Calculated properties

When polar o-Hf0.5Zr0.5O2 with 3.12% of the cations replaced by Sr and 1.56% of the O sites left vacant as compensation ((001) film at -2% biaxial strain, one quasi-random Zr16Hf15SrO63 cell) is calculated with DFT-PBEsol (remark: not checked against measurements), the lattice constant a is 5.148 Å, the lattice constant b is 4.939 Å and the lattice constant c is 5.151 Å.
When rutile TiO2 with 2 Al_Ti and 1 V_O per 8-f.u. cell (lowest arrangement found, (101) film strained 50% of the way to the lattice of SnO2, space group P1, the ideal rutile cell's axes) is calculated with DFT-PBEsol (remark: not checked against measurements), the lattice constant a is 4.640 Å, the lattice constant b is 4.659 Å, the lattice constant c is 2.929 Å, the volume per formula unit is 31.62 Å³ and the largest deviation of a cell angle from 90° is 2.1 degrees.
We ran DFT (LDA) on SrTiO3 (perovskite, 8 f.u. cell, 4 Ba in place of Sr) (one quasi-random cell, (001) film at -1% biaxial strain, space group P42mc, pseudocubic axes a ≤ b) (remark: not checked against measurements; for one orientation of the dopants) and found that its lattice constant a is 3.862 Å, its lattice constant b is 3.862 Å, its lattice constant c is 3.950 Å, its volume per formula unit is 58.92 Å³ and its mean bond angle at the anions that join octahedra is 174.7 degrees.
We ran DFT-PBEsol on MgO:Be (rock salt, 5 Be_Mg in 16 f.u.) (one quasi-random cell, stress-free, space group P1, pseudocubic axes a ≤ b ≤ c) (remark: not checked against measurements) and found that its lattice constant a is 4.019 Å, its lattice constant b is 4.200 Å, its lattice constant c is 4.311 Å, its volume per formula unit is 18.18 Å³ and its largest deviation of a cell angle from 90° is 1.8 degrees.
We ran DFT-r2SCAN on B20 RhSi (space group P213) and found that its lattice constant a is 4.6829 Å. When RhSi (P213) is measured, a = 4.676 Å (powder).
When polar orthorhombic (Pca21) HfO2 with Sn on 18.8% of the cation sites (stress-free, one quasi-random Hf26Sn6O64 cell) is calculated with DFT-PBEsol (remark: not checked against measurements), the lattice constant a is 5.254 Å, the lattice constant b is 5.014 Å and the lattice constant c is 5.056 Å.
When layered hexagonal (held flat) AlN with Ca on 8.33% of the cation sites and Ge on 8.33% of the cation sites (stress-free, one quasi-random Al40Ca4Ge4N48 cell) is calculated with r2SCAN+rVV10 (remark: not checked against measurements), the lattice constant a is 3.352 Å and the lattice constant c is 4.223 Å.
We ran DFT-PBEsol on polar o-ZrO2 with 6.25% of the cations replaced by La and 1.56% of the O sites left vacant as compensation ((001) film at +3% biaxial strain, one quasi-random Zr30La2O63 cell) (remark: not checked against measurements) and found that its lattice constant a is 5.443 Å, its lattice constant b is 5.228 Å and its lattice constant c is 5.031 Å.